Relaxed structures from a DFT study of interstitial Ni in Y2O3 (Ia-3)

They can include metastable forms and reference structures, such as a clean host or a free molecule. Learned potentials proposed many of the starting structures, and made any amorphous part.

A periodic cell (NiO48Y32, charge -4, atomic moments summing to 2.3 μB), relaxed in r2SCAN:
81
Lattice="0 0 -10.6087 0 10.6087 0 10.6087 0 0" pbc="T T T"
Y 8.016 2.355 -10.505
Y 10.546 5.146 -10.405
O 6.72 3.937 -9.586
O 3.792 1.399 -9.474
O 1.522 6.627 -9.514
O 9.112 9.208 -9.486
O 6.416 6.834 -9.267
O 4.254 9.121 -9.258
O 9.605 1.37 -9.221
O 1.197 3.716 -9.161
O 3.952 4.329 -9.245
O 6.673 1.066 -9.084
O 9.251 6.441 -9.095
O 1.389 9.522 -9.136
Y 5.229 2.729 -8.254
Y 0.052 7.942 -8.277
Y 8.307 0 -7.964
Y 7.697 5.248 -8.027
Y 3.005 10.59 -7.966
Y 2.403 5.198 -7.887
Y 10.526 2.728 -7.66
Y 5.35 7.952 -7.662
O 1.405 1.071 -6.85
O 3.946 6.438 -6.828
O 6.713 9.535 -6.811
O 4.342 1.377 -6.708
O 6.445 3.782 -6.712
O 9.22 4.34 -6.674
O 1.078 6.795 -6.652
O 9.616 9.127 -6.683
O 9.109 1.404 -6.364
O 6.815 6.661 -6.386
O 3.844 9.223 -6.36
O 1.381 3.934 -6.291
Y 2.733 2.364 -5.423
Y 5.266 5.217 -5.414
Y 0.057 0.07 -5.333
Y 7.943 2.986 -5.274
Y 0.003 5.321 -5.253
Y 2.658 7.673 -5.298
Y 7.98 8.296 -5.336
Y 5.351 10.589 -5.314
O 1.518 9.326 -4.279
O 6.816 1.344 -4.238
O 3.829 3.891 -4.217
O 9.089 6.733 -4.237
O 4.29 6.792 -3.966
O 3.95 1.003 -3.947
O 1.082 1.555 -3.941
O 9.519 3.781 -3.92
O 6.395 9.085 -3.925
O 9.225 9.685 -3.949
O 6.656 4.247 -3.826
O 1.37 6.549 -3.83
Y 5.271 2.555 -2.937
Y 10.524 8.14 -2.935
Y 3.156 5.315 -2.667
Y 8.301 5.279 -2.666
Y 2.397 0.119 -2.603
Y 7.685 10.554 -2.565
Ni 0.709 5.5 -2.452
Y 10.606 2.638 -2.314
Y 5.333 7.973 -2.313
O 9.236 1.098 -1.487
O 6.747 6.397 -1.527
O 3.931 9.508 -1.528
O 6.454 1.513 -1.357
O 4.373 3.92 -1.406
O 1.382 4.167 -1.351
O 9.697 6.646 -1.382
O 1.147 9.131 -1.394
O 9.078 3.905 -1.082
O 1.398 1.359 -1.004
O 3.883 6.71 -1.049
O 6.697 9.25 -0.99
Y 5.235 0.108 -0.065
Y 2.752 2.934 -0.079
Y 8.069 7.684 -0.098
Y 10.546 10.522 -0.067
Y 5.362 5.354 -0.009
Y 2.654 8.247 -0.014

A periodic cell (NiO48Y32, charge -3, atomic moments summing to 1.7 μB), relaxed in r2SCAN:
81
Lattice="0 0 -10.6087 0 10.6087 0 10.6087 0 0" pbc="T T T"
Y 5.271 0.051 -10.558
Y 2.661 8.261 -10.579
Y 8.018 2.392 -10.464
Y 10.517 5.218 -10.516
O 6.657 3.938 -9.601
O 3.762 1.408 -9.55
O 1.484 6.644 -9.545
O 9.101 9.216 -9.54
O 6.345 6.811 -9.274
O 9.603 1.368 -9.195
O 1.108 3.776 -9.21
O 3.891 4.342 -9.241
O 4.262 9.135 -9.221
O 6.665 1.071 -9.074
O 9.205 6.429 -9.106
O 1.383 9.518 -9.11
Y 5.191 2.744 -8.257
Y 0.006 7.942 -8.289
Y 2.96 0 -7.959
Y 7.657 5.227 -8.029
Y 8.296 10.601 -7.958
Y 2.349 5.228 -7.897
Y 10.494 2.735 -7.666
Y 5.315 7.941 -7.636
O 1.368 1.093 -6.857
O 3.906 6.432 -6.826
O 6.671 9.535 -6.8
O 4.288 1.384 -6.72
O 6.42 3.767 -6.702
O 9.189 4.33 -6.685
O 1.038 6.805 -6.664
O 9.559 9.122 -6.707
O 9.08 1.404 -6.381
O 6.781 6.651 -6.387
O 3.783 9.223 -6.36
O 1.358 3.946 -6.316
Y 2.7 2.392 -5.431
Y 5.229 5.225 -5.416
Y 0.002 0.106 -5.312
Y 7.966 2.979 -5.255
Y 10.577 5.336 -5.284
Y 2.626 7.635 -5.303
Y 7.951 8.264 -5.349
Y 5.267 10.593 -5.338
O 6.682 1.397 -4.302
O 1.495 9.263 -4.276
O 3.769 3.939 -4.206
O 9.08 6.692 -4.239
O 1.178 1.61 -3.977
O 4.231 6.791 -3.952
O 9.259 9.456 -3.981
O 9.555 3.874 -3.913
O 6.323 9.097 -3.934
O 3.937 1.036 -3.835
O 6.642 4.259 -3.828
O 1.363 6.369 -3.797
Y 5.255 2.678 -3.008
Y 10.582 7.96 -2.931
Y 2.304 0.028 -2.677
Ni 9.674 0.021 -2.657
Y 2.954 5.316 -2.653
Y 8.265 5.314 -2.663
Y 7.333 0.028 -2.624
Y 10.593 2.674 -2.368
Y 5.252 7.957 -2.318
O 1.346 4.276 -1.476
O 6.661 6.389 -1.534
O 3.933 9.606 -1.496
O 6.289 1.537 -1.354
O 4.233 3.835 -1.405
O 9.559 6.739 -1.36
O 1.182 9.031 -1.367
O 9.252 1.195 -1.326
O 1.5 1.368 -1.057
O 9.057 3.944 -1.108
O 3.798 6.697 -1.074
O 6.665 9.23 -0.983
Y 2.627 3.012 -0.028
Y 5.293 5.324 -0.036
Y 7.973 7.669 -0.05
Y 10.597 10.534 -0.02

A periodic cell (NiO48Y32, charge -1, atomic moments summing to 0.6 μB), relaxed in r2SCAN with forces of up to 0.18 eV/Å left:
81
Lattice="0 0 -10.6087 0 10.6087 0 10.6087 0 0" pbc="T T T"
Y 5.277 0.03 -10.584
Y 2.64 8.284 -10.597
Y 0.029 10.597 -10.568
Y 8.028 2.4 -10.484
Y 10.493 5.226 -10.514
O 3.789 1.39 -9.559
O 6.659 3.93 -9.619
O 1.462 6.669 -9.561
O 9.106 9.236 -9.582
O 6.337 6.796 -9.253
O 9.603 1.383 -9.187
O 1.101 3.796 -9.219
O 4.257 9.121 -9.231
O 6.675 1.064 -9.096
O 3.905 4.289 -9.117
O 9.192 6.438 -9.099
O 1.389 9.546 -9.103
Y 5.274 2.67 -8.313
Y 10.596 7.958 -8.308
Y 2.978 0.011 -7.963
Y 7.652 5.22 -8.037
Y 2.29 5.311 -7.962
Y 8.288 10.599 -7.963
Y 10.494 2.741 -7.669
Y 5.308 7.936 -7.632
O 1.358 1.072 -6.847
O 3.92 6.349 -6.809
O 6.656 9.554 -6.804
O 4.238 1.495 -6.693
O 6.34 3.79 -6.696
O 9.191 4.319 -6.683
O 1.032 6.816 -6.679
O 9.545 9.117 -6.714
O 9.079 1.39 -6.355
O 1.459 3.949 -6.357
O 6.795 6.665 -6.369
O 3.793 9.226 -6.368
Y 0.014 0.024 -5.38
Y 5.261 0.006 -5.338
Y 2.619 2.33 -5.343
Y 7.949 2.997 -5.279
Y 5.308 5.302 -5.337
Y 10.593 5.317 -5.296
Y 2.644 7.611 -5.315
Y 7.943 8.278 -5.341
O 6.707 1.398 -4.286
O 3.784 3.938 -4.284
O 9.1 6.681 -4.26
O 1.502 9.229 -4.291
O 1.049 1.53 -3.957
O 9.558 3.836 -3.921
O 4.255 6.793 -3.94
O 6.309 9.121 -3.935
O 9.254 9.462 -3.936
O 3.896 1.048 -3.827
O 6.651 4.271 -3.82
O 1.381 6.345 -3.814
Y 5.258 2.681 -3.008
Y 0.005 7.904 -2.973
Y 2.275 0.006 -2.663
Ni 9.776 0.018 -2.656
Y 2.974 5.307 -2.656
Y 8.269 5.319 -2.662
Y 7.372 0.035 -2.634
Y 0.01 2.722 -2.324
Y 5.256 7.957 -2.306
O 1.358 4.293 -1.47
O 6.646 6.37 -1.514
O 3.905 9.589 -1.49
O 9.256 1.175 -1.361
O 6.297 1.529 -1.366
O 4.231 3.838 -1.397
O 9.537 6.78 -1.367
O 1.073 9.075 -1.372
O 9.072 3.948 -1.12
O 3.776 6.697 -1.065
O 1.516 1.391 -1.041
O 6.713 9.235 -1.021
Y 2.643 3.015 -0.004
Y 5.27 5.327 -0.01
Y 7.945 7.643 -0.019

A periodic cell (NiO48Y32), relaxed in r2SCAN with forces of up to 0.18 eV/Å left:
81
Lattice="0 0 -10.6087 0 10.6087 0 10.6087 0 0" pbc="T T T"
Y 10.565 0.006 -10.607
Y 2.631 3.002 -10.606
O 3.805 1.392 -9.574
O 6.766 3.936 -9.571
O 1.481 6.651 -9.587
O 9.064 9.214 -9.601
O 9.518 1.534 -9.243
O 1.019 3.808 -9.229
O 9.178 6.3 -9.154
O 6.315 6.8 -9.23
O 4.262 9.12 -9.227
O 6.659 1.058 -9.122
O 3.905 4.266 -9.117
O 1.379 9.524 -9.14
Y 10.577 7.849 -8.352
Y 5.29 2.668 -8.305
Y 8.29 0.031 -7.967
Y 2.292 5.294 -7.95
Y 7.575 5.31 -7.957
Y 3.062 0.01 -7.949
Y 10.566 2.676 -7.609
Y 5.305 7.968 -7.601
Ni 0.473 10.258 -7.585
O 1.388 1.103 -6.753
O 9.202 4.287 -6.794
O 3.899 6.374 -6.805
O 6.697 9.579 -6.793
O 4.276 1.505 -6.673
O 6.309 3.841 -6.684
O 1.011 6.77 -6.696
O 9.635 9.191 -6.717
O 9.054 1.429 -6.312
O 1.473 3.929 -6.341
O 6.788 6.705 -6.342
O 3.839 9.245 -6.333
Y 5.312 0.015 -5.293
Y 2.654 2.328 -5.291
Y 7.916 3.034 -5.298
Y 5.273 5.341 -5.303
Y 10.591 5.306 -5.298
Y 2.598 7.664 -5.329
Y 7.971 8.329 -5.317
Y 10.54 0.098 -5.153
O 3.796 3.948 -4.262
O 9.102 6.698 -4.269
O 6.784 1.398 -4.242
O 1.464 9.269 -4.217
O 1.069 1.555 -3.874
O 9.54 3.819 -3.92
O 4.213 6.829 -3.941
O 6.348 9.113 -3.938
O 3.923 1.053 -3.802
O 6.647 4.291 -3.807
O 1.354 6.371 -3.819
O 9.191 9.557 -3.776
Y 5.285 2.672 -2.992
Y 10.595 7.964 -2.982
Y 2.969 5.323 -2.662
Y 8.277 5.322 -2.662
Y 2.302 0.017 -2.623
Y 7.578 0.007 -2.638
Y 10.585 2.669 -2.289
Y 5.278 7.965 -2.323
O 9.205 1.048 -1.498
O 1.357 4.268 -1.497
O 6.648 6.354 -1.506
O 3.91 9.569 -1.486
O 6.318 1.502 -1.377
O 4.232 3.824 -1.381
O 9.543 6.798 -1.383
O 1.028 9.122 -1.362
O 9.081 3.935 -1.053
O 3.789 6.691 -1.054
O 6.764 9.232 -1.053
O 1.462 1.384 -1.017
Y 5.293 0.004 -0.001
Y 7.92 2.326 -0.008
Y 5.275 5.313 -0.005
Y 10.58 5.285 -0.016
Y 7.92 7.606 -0.013
Y 2.641 8.297 -0.001

A periodic cell (NiO48Y32, charge +1, atomic moments summing to 1 μB), relaxed in r2SCAN with forces of up to 0.21 eV/Å left:
81
Lattice="0 0 -10.6087 0 10.6087 0 10.6087 0 0" pbc="T T T"
O 3.813 1.382 -9.574
O 6.787 3.922 -9.57
O 1.482 6.685 -9.563
O 9.125 9.231 -9.539
O 9.572 1.448 -9.209
O 1.029 3.832 -9.241
O 6.334 6.795 -9.23
O 4.261 9.119 -9.233
O 6.655 1.058 -9.134
O 3.914 4.261 -9.122
O 9.208 6.318 -9.128
O 1.374 9.552 -9.104
Y 5.292 2.668 -8.308
Y 10.574 7.852 -8.291
Ni 0.319 0.006 -7.961
Y 3.087 0 -7.957
Y 8.191 -0.001 -7.957
Y 2.313 5.305 -7.957
Y 7.582 5.305 -7.957
Y 10.575 2.761 -7.623
Y 5.292 7.941 -7.607
O 1.374 1.059 -6.812
O 9.208 4.292 -6.786
O 3.914 6.349 -6.793
O 6.654 9.551 -6.781
O 4.261 1.491 -6.681
O 6.335 3.814 -6.684
O 1.029 6.778 -6.674
O 9.569 9.159 -6.704
O 9.126 1.378 -6.377
O 1.482 3.925 -6.351
O 6.787 6.687 -6.345
O 3.812 9.228 -6.341
Y 2.658 2.323 -5.299
Y 7.938 2.998 -5.305
Y 5.294 5.308 -5.301
Y 10.602 5.306 -5.281
Y 2.637 7.618 -5.304
Y 7.944 8.296 -5.302
Y 5.292 10.602 -5.285
Y 10.568 0.006 -5.197
O 6.793 1.374 -4.268
O 3.8 3.924 -4.266
O 9.106 6.685 -4.259
O 1.477 9.238 -4.248
O 1.048 1.508 -3.928
O 9.549 3.808 -3.93
O 4.247 6.799 -3.926
O 6.347 9.109 -3.925
O 3.922 1.05 -3.809
O 6.672 4.26 -3.816
O 1.37 6.349 -3.806
O 9.214 9.555 -3.789
Y 5.298 2.66 -2.994
Y 10.603 7.936 -2.989
Y 2.321 0 -2.653
Y 7.586 0 -2.653
Y 2.99 5.304 -2.653
Y 8.283 5.304 -2.653
Y 10.604 2.673 -2.318
Y 5.299 7.95 -2.311
O 9.214 1.055 -1.517
O 1.37 4.26 -1.499
O 6.672 6.349 -1.49
O 3.922 9.559 -1.498
O 6.347 1.501 -1.381
O 4.247 3.81 -1.38
O 9.549 6.801 -1.376
O 1.049 9.1 -1.379
O 1.477 1.371 -1.059
O 9.107 3.924 -1.047
O 3.799 6.685 -1.041
O 6.794 9.235 -1.038
Y 10.568 10.601 -0.112
Y 5.292 0.007 -0.021
Y 7.945 2.312 -0.004
Y 2.637 2.99 -0.002
Y 5.294 5.301 -0.005
Y 10.601 5.304 -0.024
Y 7.938 7.61 -0.001
Y 2.659 8.287 -0.007

A periodic cell (NiO96Y64, charge +2, atomic moments summing to 1.9 μB), relaxed in r2SCAN:
161
Lattice="-10.6087 -10.6087 0 -10.6087 0 -10.6087 0 -10.6087 -10.6087" pbc="T T T"
O -12.112 -11.985 -20.162
O -14.863 -14.421 -19.842
O -17.289 -16.964 -19.724
Y -13.617 -15.92 -18.566
Y -12.938 -10.588 -18.548
Y -15.917 -13.257 -18.223
Y -10.627 -7.933 -18.218
O -17.289 -14.87 -17.409
O -14.546 -11.644 -17.396
O -9.25 -9.534 -17.41
O -16.969 -19.715 -17.289
O -14.86 -17.413 -17.299
O -11.684 -12.106 -17.272
O -14.416 -14.535 -16.96
O -19.735 -17.281 -16.948
O -12.11 -9.226 -16.947
Y -15.92 -21.197 -15.905
Y -13.26 -18.217 -15.917
Y -15.911 -15.913 -15.921
Y -10.617 -15.907 -15.892
Y -18.563 -13.602 -15.915
Y -13.286 -12.915 -15.895
Y -10.62 -10.598 -15.902
Y -7.974 -8.28 -15.892
O -14.437 -19.851 -14.895
O -17.397 -17.297 -14.876
O -12.096 -14.53 -14.876
O -14.428 -9.218 -14.858
O -9.112 -11.968 -14.839
O -11.627 -17.39 -14.546
O -16.95 -14.429 -14.543
O -14.878 -12.091 -14.528
O -9.575 -9.108 -14.53
O -11.664 -6.79 -14.522
O -14.524 -16.967 -14.426
O -19.841 -14.865 -14.414
O -9.233 -14.858 -14.411
O -11.992 -11.643 -14.412
O -6.688 -9.572 -14.427
Y -15.908 -18.566 -13.609
Y -10.63 -13.244 -13.585
Y -18.221 -15.93 -13.284
Y -12.913 -15.919 -13.261
Y -13.611 -10.602 -13.26
Y -3.002 -10.613 -13.263
Y -12.914 -5.299 -13.258
Y -8.304 -10.591 -13.237
Y -10.605 -18.567 -12.912
Y -15.894 -13.277 -12.936
Y -5.299 -13.262 -12.905
Y -10.617 -7.955 -12.911
O -11.976 -20.2 -12.085
O -9.223 -16.967 -12.108
O -14.532 -14.878 -12.108
O -17.291 -11.663 -12.109
O -6.684 -11.656 -12.107
O -12.001 -9.554 -12.094
O -9.228 -6.341 -12.094
O -11.646 -14.43 -11.992
O -20.205 -12.087 -11.982
O -9.574 -12.092 -11.977
O -14.897 -9.131 -11.974
O -4.252 -9.122 -11.998
O -6.341 -6.804 -11.99
O -11.624 -3.816 -11.974
O -12.096 -17.303 -11.662
O -17.413 -14.553 -11.682
O -6.798 -14.538 -11.659
O -3.806 -11.995 -11.662
O -14.429 -11.99 -11.644
O -9.127 -9.224 -11.644
O -12.088 -6.67 -11.625
Y -18.579 -12.944 -10.758
Y -7.956 -18.209 -10.615
Y -15.904 -15.923 -10.618
Y -10.601 -15.917 -10.608
Y -5.308 -15.91 -10.605
Y -13.239 -13.606 -10.625
Y -7.961 -12.919 -10.605
Y -15.907 -10.613 -10.629
Y -10.614 -10.608 -10.599
Y -5.306 -10.617 -10.612
Y -0.021 -10.601 -10.602
Y -13.264 -8.304 -10.603
Y -2.653 -8.305 -10.615
Y -7.942 -7.632 -10.628
Y -10.605 -5.324 -10.615
Y -13.271 -3.004 -10.625
O -9.114 -14.539 -9.565
O -12.109 -11.986 -9.56
O -17.393 -9.235 -9.593
O -6.79 -9.239 -9.572
O -14.426 -6.691 -9.567
O -3.805 -6.686 -9.573
O -8.98 -3.882 -9.411
O -9.563 -17.412 -9.23
O -14.84 -14.415 -9.248
O -17.113 -12.241 -9.185
O -6.349 -12.105 -9.234
O -11.664 -9.108 -9.221
O -1.038 -9.123 -9.225
O -9.556 -6.805 -9.231
O -11.979 -14.877 -9.124
O -9.236 -11.652 -9.111
O -14.548 -9.594 -9.12
O -3.922 -9.572 -9.125
O -6.666 -6.378 -9.11
O -11.984 -4.289 -9.129
O -9.189 -1.196 -8.978
Y -10.607 -13.264 -8.297
Y -5.289 -7.979 -8.302
Y -15.898 -7.948 -8.308
Y -10.759 -2.663 -8.272
Y -8.299 -15.91 -7.952
Y -12.906 -10.601 -7.954
Y -7.617 -10.611 -7.959
Y -18.251 -10.458 -7.967
Y -2.978 -5.324 -7.972
Ni -7.956 -2.651 -7.957
Y -8.274 -5.453 -7.944
Y -10.627 -7.965 -7.603
Y -5.155 -2.64 -7.639
O -6.728 -4.106 -6.934
O -14.54 -11.623 -6.782
O -9.236 -9.557 -6.796
O -11.976 -6.319 -6.792
O -1.385 -6.341 -6.786
O -9.567 -14.416 -6.678
O -11.662 -12.1 -6.678
O -6.353 -9.11 -6.681
O -4.269 -6.789 -6.686
O -9.414 -3.675 -6.724
O -6.936 -1.42 -6.5
O -3.804 -3.927 -6.358
O -6.802 -11.982 -6.347
O -12.098 -9.221 -6.344
O -9.131 -6.678 -6.318
Y -10.61 -15.904 -5.3
Y -13.254 -12.908 -5.287
Y -10.607 -10.611 -5.306
Y -5.315 -10.605 -5.303
Y -7.96 -8.312 -5.296
Y -2.654 -7.607 -5.297
Y -5.285 -5.311 -5.309
Y -7.947 -2.968 -5.155
O -9.118 -11.983 -4.252
O -6.794 -6.67 -4.289
O -1.502 -3.917 -4.25
O -9.569 -9.12 -3.917
O -6.32 -3.825 -3.93
O -4.291 -1.488 -3.937
O -11.997 -11.649 -3.815
O -6.692 -9.554 -3.803
O -3.94 -6.321 -3.826
Y -10.617 -13.258 -3.007
Y -5.31 -7.954 -3
Y -8.31 -10.591 -2.66
Y -7.606 -5.321 -2.643
O -3.919 -4.263 -1.488
O -6.346 -6.792 -1.386
O -9.122 -9.242 -1.014

A periodic cell (NiO96Y64, charge +4), relaxed in r2SCAN:
161
Lattice="-10.6087 -10.6087 0 -10.6087 0 -10.6087 0 -10.6087 -10.6087" pbc="T T T"
O -12.404 -12.1 -19.877
O -17.274 -16.916 -19.745
O -14.573 -14.118 -19.726
Y -13.549 -16.125 -18.592
Ni -13.26 -13.261 -18.565
Y -12.972 -10.397 -18.538
Y -16.124 -13.288 -18.277
Y -10.584 -7.945 -18.204
O -14.422 -11.948 -17.707
O -17.269 -14.925 -17.389
O -11.948 -12.403 -17.404
O -9.247 -9.607 -17.385
O -16.962 -19.706 -17.302
O -14.852 -17.383 -17.298
O -14.118 -14.423 -17.252
O -19.724 -17.309 -16.951
O -12.084 -9.253 -16.901
Y -13.241 -18.25 -15.891
Y -15.96 -15.995 -15.874
Y -18.576 -13.622 -15.888
Y -7.948 -8.312 -15.919
Y -10.57 -10.561 -15.831
Y -13.288 -12.973 -15.702
O -14.426 -19.83 -14.873
O -17.394 -17.289 -14.89
O -9.126 -11.982 -14.872
O -14.441 -9.247 -14.91
O -12.126 -14.562 -14.829
O -16.915 -14.442 -14.551
O -14.925 -12.085 -14.557
O -11.649 -17.406 -14.542
O -9.585 -9.128 -14.538
O -11.647 -6.798 -14.518
O -14.539 -16.955 -14.431
O -19.822 -14.875 -14.42
O -9.237 -14.873 -14.421
O -11.993 -11.669 -14.443
O -6.692 -9.554 -14.422
Y -15.913 -18.582 -13.591
Y -10.586 -13.281 -13.577
Y -18.21 -15.908 -13.253
Y -2.984 -10.588 -13.297
Y -12.9 -5.329 -13.272
Y -12.928 -15.934 -13.225
Y -13.621 -10.585 -13.249
Y -8.287 -10.609 -13.244
Y -10.608 -18.549 -12.93
Y -15.927 -13.264 -12.897
Y -5.326 -13.242 -12.945
Y -10.614 -7.965 -12.906
O -11.982 -20.176 -12.09
O -9.22 -16.968 -12.099
O -14.544 -14.864 -12.107
O -6.675 -11.65 -12.101
O -17.308 -11.648 -12.102
O -11.997 -9.56 -12.121
O -9.232 -6.328 -12.091
O -11.648 -14.43 -11.978
O -20.215 -12.08 -11.97
O -9.569 -12.096 -11.996
O -14.874 -9.116 -12.004
O -4.263 -9.117 -11.979
O -6.359 -6.796 -11.997
O -11.596 -3.829 -11.964
O -17.425 -14.525 -11.657
O -14.426 -11.981 -11.673
O -3.786 -11.961 -11.692
O -9.117 -9.221 -11.664
O -12.095 -17.301 -11.648
O -6.786 -14.54 -11.65
O -12.08 -6.667 -11.611
Y -13.233 -2.941 -10.82
Y -10.526 -5.344 -10.657
Y -7.964 -18.211 -10.603
Y -15.91 -15.907 -10.605
Y -10.612 -15.911 -10.601
Y -13.258 -13.599 -10.603
Y -18.554 -12.901 -10.633
Y -7.992 -12.929 -10.629
Y -15.913 -10.609 -10.609
Y -10.616 -10.613 -10.607
Y -5.308 -10.605 -10.612
Y -13.258 -8.32 -10.623
Y -2.671 -8.273 -10.631
Y -7.94 -7.627 -10.61
O -9.11 -14.545 -9.559
O -12.105 -11.983 -9.567
O -17.406 -9.214 -9.57
O -6.796 -9.238 -9.568
O -14.436 -6.661 -9.62
O -3.821 -6.674 -9.569
O -9.139 -3.92 -9.548
O -6.388 -12.127 -9.257
O -9.559 -17.426 -9.22
O -14.871 -14.416 -9.235
O -16.977 -12.096 -9.237
O -11.658 -9.111 -9.24
O -1.06 -9.139 -9.224
O -9.567 -6.787 -9.236
O -11.982 -14.872 -9.111
O -9.239 -11.649 -9.126
O -14.541 -9.545 -9.122
O -3.953 -9.525 -9.091
O -6.691 -6.345 -9.122
O -9.252 -0.989 -9.133
O -12.1 -3.964 -8.812
Y -10.613 -13.259 -8.294
Y -15.937 -7.969 -8.317
Y -5.325 -7.921 -8.289
Y -10.397 -2.626 -8.244
Y -8.319 -15.927 -7.958
Y -18.202 -10.595 -7.954
Y -12.923 -10.614 -7.954
Y -7.64 -10.587 -7.976
Y -2.989 -5.3 -7.959
Y -8.272 -5.327 -7.937
Y -10.588 -7.993 -7.624
Y -5.299 -2.655 -7.619
O -14.539 -11.651 -6.802
O -9.221 -9.569 -6.791
O -11.96 -6.389 -6.822
O -1.371 -6.369 -6.79
O -6.673 -4.265 -6.787
O -9.544 -14.427 -6.675
O -11.65 -12.106 -6.677
O -6.345 -9.127 -6.677
O -4.254 -6.803 -6.673
O -9.524 -3.787 -6.655
O -6.773 -11.994 -6.364
O -6.802 -1.369 -6.354
O -12.091 -9.24 -6.344
O -9.116 -6.676 -6.345
O -3.807 -3.931 -6.346
Y -13.263 -12.923 -5.309
Y -15.909 -10.611 -5.311
Y -10.611 -10.616 -5.308
Y -5.386 -10.57 -5.256
Y -7.972 -8.287 -5.303
Y -2.654 -7.594 -5.29
Y -10.605 -5.308 -5.301
Y -5.297 -5.301 -5.306
Y 0.001 -5.305 -5.304
Y -7.92 -2.985 -5.284
O -9.096 -11.998 -4.255
O -6.795 -6.693 -4.249
O -1.486 -3.933 -4.24
O -9.553 -9.118 -3.916
O -6.343 -3.818 -3.916
O -4.264 -1.483 -3.935
O -11.977 -11.659 -3.806
O -6.68 -9.586 -3.822
O -3.915 -6.354 -3.792
Y -10.594 -13.259 -3.015
Y -5.298 -7.949 -3.006
Y -8.311 -10.615 -2.659
Y -7.625 -5.305 -2.668
O -3.919 -4.245 -1.469
O -6.327 -6.787 -1.375
O -9.127 -9.233 -1.022
Y -5.343 -5.353 -0.082
Y -10.56 -10.527 -0.038
